Calculated properties

When a neutral Cu-site vacancy (V_Cu) in bandylite (H₄CuBO₄Cl) (calculated in a cell of 44 atoms) is calculated with GGA-PBEsol (remark: doubtful: the moment doesn't fit the electron count, so bands are partly filled on this k-mesh), the calculated largest E_g near the Fermi energy is 3.687 eV and the calculated HOMO-LUMO energy gap ΔE_HL is 0.000 eV.

When Mg2Pb3S3Se2 [Cm] is calculated with DD-r2SCANH, the calculated largest E_g near the Fermi energy is 1.211 eV and the calculated HOMO-LUMO energy gap ΔE_HL is 1.211 eV.

When lithium niobite (LiNbO₂) is calculated with HSE, the calculated largest E_g near the Fermi energy is 2.453 eV and the calculated HOMO-LUMO energy gap ΔE_HL is 2.453 eV.

We ran HISS on scheelite-type yttrium orthovanadate [I4₁/a] and found that its calculated largest E_g near the Fermi energy is 5.381 eV and its calculated HOMO-LUMO energy gap ΔE_HL is 5.381 eV. As measured, YVO4 (zircon, I41/amd) has a band gap of 3.8 eV (single crystal, optical absorption and reflectance).

We ran HSE on Na at the Pb position (Na_Pb) (next to 6 Se) in ordered PbSe₀.₄Te₀.₆ [C2/m] (1 out of 15) and found that its calculated largest E_g near the Fermi energy is 1.169 eV and its calculated HOMO-LUMO energy gap ΔE_HL is 0.000 eV.

When O substituting for S (site 1 of 4) in HfZr2TiS8 [P-3m1] (1 in 24) is calculated with DD-r2SCANH, the calculated largest E_g near the Fermi energy is 1.232 eV and the calculated HOMO-LUMO energy gap ΔE_HL is 1.232 eV.

We ran B1WC on Si₂CN₄ [Aea2] and found that its calculated largest E_g near the Fermi energy is 5.689 eV and its calculated HOMO-LUMO energy gap ΔE_HL is 5.689 eV.

When Ga at the Cu position (Ga_Cu) (site 1 of 2) in kesterite-type CZTSe (1 out of 8) is calculated with HSE, the calculated largest E_g near the Fermi energy is 0.430 eV and the calculated HOMO-LUMO energy gap ΔE_HL is 0.000 eV. In experiments on undoped Cu2ZnSnSe4 (kesterite, I-4), the band gap is 1.0 eV (approximate value).

We ran evGW0@r2SCAN on a neutral S-on-Sn antisite (S_Sn) in TiSnS₄ [P222₁] (calculated in a cell of 24 atoms) and found that its calculated largest E_g near the Fermi energy is 2.302 eV and its calculated HOMO-LUMO energy gap ΔE_HL is 2.302 eV.

When Cs₂MoF₆ [P3̄m1] is calculated with r2SCAN+D3(BJ) (remark: doubtful: the cell's symmetry or starting geometry may have kept it from a lower structure), the calculated largest E_g near the Fermi energy is 4.053 eV and the calculated HOMO-LUMO energy gap ΔE_HL is 0.581 eV.

When S at the Cl position (S_Cl) in a sheet of thallium oxychloride (1 out of 8) is calculated with HSEsol, the calculated largest E_g near the Fermi energy is 1.698 eV, the calculated HOMO-LUMO energy gap ΔE_HL is 1.698 eV, the total spin magnetic moment of the cell is 1 μ_B and the maximum local spin moment is 0.785 μ_B.

When As substituting for Se (next to 3 Cd and 1 Mg) in MgCd5S2Se4 [R3] (1 in 8) is calculated with DD-RSH-CAM, the calculated largest E_g near the Fermi energy is 1.084 eV, the calculated HOMO-LUMO energy gap ΔE_HL is 1.084 eV, the total spin magnetic moment of the cell is 1 μ_B and the maximum local spin moment is 0.425 μ_B.

When C40 chromium disilicide is calculated with LDA, the calculated largest E_g near the Fermi energy is 0.309 eV and the calculated HOMO-LUMO energy gap ΔE_HL is 0.309 eV. Experiment gives it a band gap of 0.3 eV (300 K).

When Cs₂HfF₄Cl₂ [C2/m] is calculated with HSE12, the calculated largest E_g near the Fermi energy is 7.751 eV and the calculated HOMO-LUMO energy gap ΔE_HL is 7.751 eV.

When P at the Cd position (P_Cd) in rhombohedral cadmium metastannate (1 out of 8) is calculated with GGA-PBEsol (remark: doubtful), the calculated largest E_g near the Fermi energy is 0.726 eV. In experiments on undoped CdSnO3 (ilmenite, R-3), the band gap is 3.07 eV.

We ran TASK on Bi substituting for Te (next to 2 Sb and 1 Y) in K2YSbTe4 [P2/m] (1 in 16) and found that its calculated largest E_g near the Fermi energy is 1.781 eV and its calculated HOMO-LUMO energy gap ΔE_HL is 0.000 eV.

When Hg at the Zn position (Hg_Zn) in Zn₂Sn₂NAs₃ [C2] (1 out of 8) is calculated with HSE, the calculated largest E_g near the Fermi energy is 0.266 eV and the calculated HOMO-LUMO energy gap ΔE_HL is 0.266 eV.

We ran DD-RSH-CAM on Au at the Ag position (Au_Ag) (3-fold site) in Ag₃SiF₇ [Cm] (1 out of 9) and found that its calculated largest E_g near the Fermi energy is 5.060 eV and its calculated HOMO-LUMO energy gap ΔE_HL is 5.060 eV.

When CaB₂SnO₆ [R3̄] is calculated with GW (G0W0@r2SCAN), the calculated largest E_g near the Fermi energy is 6.748 eV and the calculated HOMO-LUMO energy gap ΔE_HL is 6.748 eV.

When Li substituting for Si (site 2 of 3) in open-framework Si (Si24) [Cmcm] (1 in 36) is calculated with HSE, the calculated largest E_g near the Fermi energy is 0.209 eV and the calculated HOMO-LUMO energy gap ΔE_HL is 0.000 eV. As measured, undoped Si (Cmcm) has a band gap of 1.29 eV (powder, optical absorption edge).

We ran GLLB-SC on kesterite copper zinc germanium sulfide [I4̄] and found that its calculated largest E_g near the Fermi energy is 1.819 eV and its calculated HOMO-LUMO energy gap ΔE_HL is 1.819 eV. Experimentally, it has a band gap of 2.25 eV (single crystal, spectroscopic ellipsometry at room temperature).

When Br at the O position (Br_O) (3-fold site) in ordered Sn₀.₅Si₀.₅O₂ [Cmmm] (1 out of 16) is calculated with mTASK, the calculated largest E_g near the Fermi energy is 1.878 eV and the calculated HOMO-LUMO energy gap ΔE_HL is 0.000 eV.

When a neutral S-site vacancy (V_S) (site 2 of 2) in YAgS₂ [C2/m] (calculated in a cell of 32 atoms) is calculated with HSE, the calculated largest E_g near the Fermi energy is 2.268 eV and the calculated HOMO-LUMO energy gap ΔE_HL is 2.268 eV.

We ran r2SCAN+D3(BJ)-ATM on a neutral I-site vacancy (V_I) (site 1 of 2) in silver iodide [P6₃mc] (calculated in a cell of 32 atoms) (remark: doubtful: the moment doesn't fit the electron count, so bands are partly filled on this k-mesh) and found that its calculated largest E_g near the Fermi energy is 0.711 eV and its calculated HOMO-LUMO energy gap ΔE_HL is 0.000 eV. Experimentally, undoped AgI (phase not stated) has a band gap of 2.8 eV (298 K).

When Mg at the In position (Mg_In) (site 2 of 2) in In₃Ga₂AlAs₆ [P2] (1 out of 6) is calculated with HSE, the calculated largest E_g near the Fermi energy is 0.989 eV and the calculated HOMO-LUMO energy gap ΔE_HL is 0.000 eV.

We ran MGGAC on Fe substituting for Al (6-fold site) in sillimanite (Al2SiO5) [Pnma] (1 in 8) and found that its calculated largest E_g near the Fermi energy is 1.964 eV and its calculated HOMO-LUMO energy gap ΔE_HL is 1.964 eV. As measured, undoped Al2SiO5 (Pnma) has a band gap of 9.1 eV (single crystal, XPS valence edge plus core-level electron energy loss onset).

When Cd at the Al position (Cd_Al) in Sr₃Al₂As₄ [C2/c] (1 out of 8) is calculated with LDA, the calculated largest E_g near the Fermi energy is 1.002 eV and the calculated HOMO-LUMO energy gap ΔE_HL is 0.000 eV.

We ran HSE on Cr at the Be position (Cr_Be) in zincblende beryllium selenide (1 out of 27) (remark: doubtful: differences from other cells or methods may come from unequal k-meshes, smearings or other settings) and found that its calculated largest E_g near the Fermi energy is 1.110 eV and its calculated HOMO-LUMO energy gap ΔE_HL is 1.089 eV. When undoped BeSe (F-43m) is measured, the band gap is 4.2 eV.

When chalcopyrite copper aluminum ditelluride is calculated with HSE, the calculated largest E_g near the Fermi energy is 2.180 eV and the calculated HOMO-LUMO energy gap ΔE_HL is 2.180 eV. In experiments on CuAlTe2 (I-42d), the band gap is 2.06 eV.

When wolframite-type zinc tungstate is calculated with LDA, the calculated largest E_g near the Fermi energy is 2.846 eV and the calculated HOMO-LUMO energy gap ΔE_HL is 2.846 eV.

We ran SOGGA11 on Mn at the Ag position (Mn_Ag) in chalcopyrite silver gallium sulfide (1 out of 8) (remark: doubtful: the moment doesn't fit the electron count, so bands are partly filled on this k-mesh) and found that its calculated largest E_g near the Fermi energy is 0.879 eV and its calculated HOMO-LUMO energy gap ΔE_HL is 0.000 eV. Experimentally, undoped AgGaS2 (I-42d) has a band gap of 2.7 eV.

We ran HSE on Fr2RbGaF6 [Fm-3m] and found that its calculated largest E_g near the Fermi energy is 7.896 eV and its calculated HOMO-LUMO energy gap ΔE_HL is 7.896 eV.